DFT results

Formula & Symmetry & Case & Theory & Remark & Result & experimental value \\
\hline
Hf$_2$NiSbTi$_4$ & Pm & - & HSE12s & - & calculated band gap 0.00 eV & - \\
Ti3Ni4 & R-3 & at 3 GPa & MACE-MPA-0 (machine-learned potential) & - & cell volume per atom 13.0 A^3/atom & Ti3Ni4 (R-3) at ambient pressure: volume = 13.03 Å³/atom (293 K, diffraction) \\
Al$_2$Cu$_2$Ni & I4/mmm & - & MACE-MPA-0 (machine-learned potential) & - & K$_0$ 146 GPa & - \\
AlAsO$_4$ & Cmcm & fixed AlNbO$_4$ cell & sX-LDA & - & calculated minimum vertical band gap 3.846 eV & - \\
CdPb$_4$S$_3$Se$_2$ & R3m & - & HSE06 & - & formation energy per atom -0.57 eV atom⁻¹ & - \\
GaGeMn$_6$ & P4/mmm & (100) biaxial strain, ε$_∥$ = +2%, ε$_⊥$ = 0 & r2SCAN & - & average nearest-neighbour interatomic distance 2.670 Å; minimum distance from Ge to its nearest neighbors 2.689 Å; d$_{max}$ from Ge to its first coordination shell 2.720 Å & - \\
Cl$_4$In$_2$RbTl & P2/m & - & r2SCAN & - & elastic Debye temperature θ$_D$ 127.0 K & - \\
CdZnSe2 & P4/mmm & - & PBEsol & - & average DOS within approximately ±0.2 eV of the Fermi level 0.325 states/eV per atom; mean Fermi speed 4.141 10⁵ m/s; polycrystalline shear modulus in the Voigt-Reuss-Hill approximation 32.42 GPa; E$_{VRH}$ 85.13 GPa; elastic stiffness constant C$_{11}$ 118.1 GPa; elastic stiffness constant C$_{12}$ 59.08 GPa & - \\
Nb$_8$Re & I4/mmm & - & LDA & - & average DOS within approximately ±0.2 eV of the Fermi level 1.072 states/eV per atom & - \\
CaI$_6$RbSb & P312 & - & PBEsol & - & formation energy per atom -1.21 eV atom⁻¹ & - \\
Si5C2Sn3 & Cm & +2% uniaxial strain along [010] & r2SCAN & doubtful: the k-mesh, or the interpolation on it, may be too coarse & minimum distance from Si to its nearest neighbors 1.786 Å; d$_{max}$ from Si to its first coordination shell 2.849 Å; average transverse strain -0.625 % & - \\
Co$_4$CuV$_5$ & P4/mmm & - & r2SCAN & - & cell volume per atom 11.6 A^3/atom & - \\